spinel Sc<sub>2</sub>MnSe<sub>4</sub> (uniaxial strain ∥ [001]: -1.5%) was studied in r2SCAN, where its net spin moment equals 0.71 μ_B/atom. When unstrained Sc2MnSe4 (Fd-3m) is measured, the saturation moment per atom is 0.6786 μB (single crystal, in a saturating field, 0.5 K, pulsed-field magnetization to 23 T).
Within PBEsol, K<sub>2</sub>CuCl<sub>4</sub> (space group P4/mmm) (lattice parameters set to K<sub>2</sub>PdCl<sub>4</sub> values) is found to have a net spin moment of 0.14 μ_B/atom.